Computed values

We ran GGA-PBEsol on tetragonal K2MnCoF6 (space group #123) (ε_[100] = +2.4%, uniaxial) (remark: not the ground state) and found that its cell parameter along the c axis is 8.222 Å, its volumetric mass density is 3.669 g/cm3, its average nearest-neighbour interatomic distance is 2.192 Å, its shortest bond length from Co to its first coordination sphere is 2.019 Å, its largest Co–ligand distance in the first coordination shell is 2.086 Å and its mean transverse normal strain is -0.778 %.

When orthorhombic SnO (space group #64) is calculated with rVV10, the average electron effective mass is 0.30 m₀.

We ran vdW-DF2 on monoclinic ordered Si0.5Ge2.5N4 (space group #6) and found that its theoretical VBM–CBM gap is 2.60 eV.

When orthorhombic TiGeSi (space group #22) (under biaxial strain of -1% in the (001) plane) is calculated with GGA-PBEsol, the cell parameter a is 4.828 Å, the b lattice parameter is 8.279 Å, the cell parameter along the c axis is 8.650 Å, the volumetric mass density is 5.708 g/cm3, the average nearest-neighbour interatomic distance is 2.568 Å and the shortest bond length from Si to its first coordination sphere is 2.566 Å.

We ran MACE-MPA-0 (machine-learned potential) on tetragonal NbTi2MoN4 (space group #123) and found that its average volume per atom is 10.1 Å^3/atom.

When monoclinic LaCN (space group #12) is calculated with DFT-LDA (remark: doubtful: it includes the strain energy of another functional's geometry), the enthalpy of formation is -0.56 eV/atom.

When L11 NiCu (space group #166) (under an applied pressure of 1.5 GPa) is calculated with GGA-PBE (remark: doubtful), the density of states N(E) averaged over approximately E_F ± 0.2 eV is 0.871 states/eV per atom and the spin polarisation of the electronic states near the Fermi level is -21.95 %.

When orthorhombic CsCuO2 (space group #63) (under biaxial strain of -0.75% in the (001) plane) is calculated with GGA-PBEsol (remark: doubtful), the average ε_∞ is 4.099 and the static refractive index n(0) averaged over directions is 2.025.

We ran rSCAN on an atomically thin sheet of ZnH2O2 and found that its EA is 1.21 eV.

When rhombohedral AgNiAsCl (space group #160) (under an applied pressure of 5 GPa) is calculated with GGA-PBEsol, the relative change in volume ΔV/V_0 is -6.117 %.

When hexagonal NbReS2Se2 (space group #187) (under biaxial strain of -3% in the (0001) plane) is calculated with r2SCAN+D3(BJ), the cell parameter a is 3.250 Å, the cell parameter along the c axis is 12.34 Å, the volumetric mass density is 7.377 g/cm3, the average nearest-neighbour interatomic distance is 2.470 Å, the shortest bond length from S to its first coordination sphere is 2.384 Å and the largest S–ligand distance in the first coordination shell is 2.384 Å.

When tetragonal ScAlO3 (space group #140) is calculated with MS2, the average electron effective mass is 1.21 m₀.

When orthorhombic ordered Ta0.5Nb0.5P (space group #44) is calculated with GGA-PBE, the compression modulus is 197 GPa.

We ran DFT-LDA on monoclinic V3Se4 (space group #12) and found that its average volume per atom is 17.1 Å^3/atom. In experiments on it, the volume is 18.24 Å³/atom (diffraction).

We ran GGA-PBEsol on tetragonal KLaTi2O6 (space group #121) (under biaxial strain of -1.5% in the (001) plane) and found that its elastic strain energy is 5.745 meV per atom and its mean in-plane stress (negative in compression) is -5.311 GPa.

When hexagonal CoAg3 (space group #187) is calculated with rSCAN, the total magnetic moment per atom is 0.48 μB/atom.